DFT results

Ni2GaP(010) surface (#14), 8.4 Å thick layer by DFT (r2SCAN) → WF 4.8 eV
Fr3Bi, (110) film, about 10 Å thick, with Na for the outermost Fr by DFT (r2SCAN) → computed energy band gap 0.0 eV
LaAlSi2(11-20) surface (#164), 6.2 Å thick layer by DFT-PBEsol → WF 3.9 eV
Sn5Se7 (C2/m), Bi substituting for Sn (site 3 of 3), 20% Bi by LAK → electronic density of states near the Fermi level (within about 0.4 eV) 0.278 states/eV per atom
TaP (#109), N incorporated on the P sublattice, sublattice concentration 1/18 by r2SCAN0+SOC → computed energy separation between the highest filled and lowest empty states 0.091 eV
Hf2TiSe2Te4, neutral vacancy on the Te sublattice (next to 1 Hf and 2 Ti) in a sheet, supercell of 27 atoms by DFT (r2SCAN) → electronic density of states near the Fermi level (within about 0.4 eV) 0.373 states/eV per atom
ordered PbS0.25Se0.75 (#44), neutral Pb antisite on the Se site (site 2 of 2), 32-site supercell, all Δμ = 0 relative to the elemental phases by SevenNet-l3i5 (machine-learned potential) → energy of formation 2.4 eV
Li2BF5 (#70), Ge incorporated on the B sublattice, sublattice concentration 1/4 by SOGGA → computed width of the largest electronic gap close to E_F 4.223 eV, computed energy separation between the highest filled and lowest empty states 1.010 eV
Sc2TiAs3(110) surface (#139), 5.3 Å thick layer by DFT (r2SCAN) → WF 4.0 eV
BaCoF6(11-20) surface (#166), 3.6 Å thick layer by hybrid DFT (HSE06) → γ_surf 0.2 J/m2
TaW2MoP4 (P-6m2) by HISS → computed energy band gap 0.0 eV
Ge (#164), substitutional Rh, sublattice concentration 1/36 by DFT (r2SCAN) (remark: doubtful) → substitution energy 0.4 eV
ordered Ta2.5Nb0.5Rh (#115), Ti incorporated on the Nb sublattice, sublattice concentration 1/4 by DFT-PBEsol → electronic density of states near the Fermi level (within about 0.4 eV) 0.682 states/eV per atom
KScSe2(11-20) surface (#160), 5.9 Å thick layer by DFT-PBEsol → electron affinity 3.0 eV
PtCu4(101) surface (#139), 10.8 Å thick layer by HSE12s → electronic density of states near the Fermi level (within about 0.2 eV) 0.248 states/eV per atom
TiPd5Cu2(100) surface (#139), 9.8 Å thick layer by hybrid DFT (HSE06) → WF 4.5 eV
α-Cs3Sb2Cl9 (P-3m1) by DD-r2SCANH → computed width of the largest electronic gap close to E_F 3.918 eV, computed energy separation between the highest filled and lowest empty states 3.918 eV; vs experiment: optical gap 3.09 eV (powder)
Zr3TiWSi3 (#188), neutral interstitial Si, supercell of 32 atoms by DFT (r2SCAN) → electronic density of states near the Fermi level (within about 0.4 eV) 0.477 states/eV per atom
NaBeP(100) surface (#129), 7.5 Å thick layer by DFT (r2SCAN) → γ_surf 0.6 J/m2
Ba4TiCoO8 (#65) by PET-OMat-S (machine-learned potential) → average volume per atom 15 Å3/atom
Ni3Cu (Pmm2), Au substituting for Ni (site 1 of 3), 1 in 24 by PET-OMat-S (machine-learned potential) → substitution energy 0.3 eV
RbBe4As3 (#123), neutral vacancy on the As sublattice (8-fold site), supercell of 64 atoms by TASK → total spin moment per cell 1.007 Bohr magnetons, largest atomic spin magnetic moment 0.037 Bohr magnetons
La2STe2(110) surface (#36), 8.7 Å thick layer by DFT (r2SCAN) → computed smallest direct gap 1.640 eV
In8S11Br, sheet by DFT-PBEsol → computed width of the largest electronic gap close to E_F 1.713 eV, computed energy separation between the highest filled and lowest empty states 0.000 eV
Ta2NiAl3(10-10) surface (#194), 8.8 Å thick layer by DFT (r2SCAN) → γ_surf 2.4 J/m2
W3MoS7Se (#6), neutral interstitial Se, 24-site supercell, all Δμ = 0 relative to the elemental phases by rVV10 (remark: doubtful: the cells may differ in a second way, such as a distortion that only some of them made, so their differences needn't come from the stated change) → energy of formation 3.0 eV
Sc10Ga3Bi3 (#189), neutral Bi antisite on the Ga site, 32-site supercell, all Δμ = 0 relative to the elemental phases by PET-OMAD-S (machine-learned potential) → energy of formation -0.3 eV
Zr2Si (#140), Ba incorporated on the Zr sublattice, sublattice concentration 1/16 by DFT-PBEsol → electronic density of states near the Fermi level (within about 0.4 eV) 0.693 states/eV per atom
TiTa (#65) by DFT (r2SCAN) → average volume per atom 18 Å3/atom
Hf2N (P-3m1), (10-10) surface, 11.1 Å film by DFT-PBEsol → γ_surf 2.8 J/m2
Pb2Sn2Se3Te (#38) by hybrid DFT (HSE06) → average electron effective mass 0.22 m₀
fluorite NpO2(110) surface, 9.4 Å thick layer by DFT (r2SCAN) → largest atomic spin magnetic moment 3.044 Bohr magnetons